First-principles data

AlB2-type niobium diboride (space group No. 191)
functional: DFT-PBE
volume: 9 Å³ per atom

SrZn2Sb2 (space group No. 164)
functional: PET-MAD-S 1.6 (machine-learned potential)
volume: 27 Å³ per atom
observed: volume = 27.06 Å³/atom (diffraction)

ordered Mg0.5Zn0.5O (space group No. 156), P3m1 order with 33% unlike pairs
functional: rigid-ion Morse (force field)
volume: 12 Å³ per atom

Ti3WGe3Si5 (space group No. 3)
functional: DFT-PBE
volume: 15 Å³ per atom

Sn3GeO8 (space group I-42m)
functional: DFT-PBEsol
volume: 11 Å³ per atom

Gd2SeP (space group No. 166), +1.5% biaxial strain in the (0001) plane
functional: DFT-PBEsol
volume: 24 Å³ per atom

Zn2GaAl3O8 (space group No. 8)
functional: SevenNet-l3i5 (machine-learned potential)
volume: 10 Å³ per atom

Zn2Sc2O5 (space group No. 194)
functional: SevenNet-0 (machine-learned potential)
volume: 13 Å³ per atom

B2 PdMn (space group No. 221), +3% biaxial strain in the (110) plane
functional: DFT (LDA)
volume: 14 Å³ per atom
observed: unstrained PdMn (Pm-3m): volume = 15.63 Å³/atom (diffraction)

K2AgFeF6 (space group No. 225)
functional: DFT-PBE
remark: not the ground state
volume: 17 Å³ per atom

scandium aluminate (ScAlO3) (space group No. 12), -0.75% uniaxial strain along [100]
functional: rigid-ion Morse (force field)
volume: 11 Å³ per atom
observed: unstrained ScAlO3 (Pnma): volume = 9.30 Å³/atom (283 K, diffraction)

LiVF5 (space group No. 15), spins ferromagnetic
functional: DFT-PBE
volume: 13 Å³ per atom